First-principles data

Calculations on tetragonal AgAl (space group P4/mmm) with EAM (force field) yield a volume of 17 Å^3/atom. In experiments on AgAl (R-3m), the volume is 17.18 Å³/atom (diffraction).

Calculations on hexagonal TaMo2CN2 (space group P-6m2) with SevenNet-0 (machine-learned potential) yield a volume of 11 Å^3/atom.

Calculations on Ca2Mg4Zn (space group R-3m) with r2SCAN yield a volume of 25 Å^3/atom.

Calculations on rhombohedral W4Cr9 (space group R-3m) with HSE06 yield a volume of 13 Å^3/atom.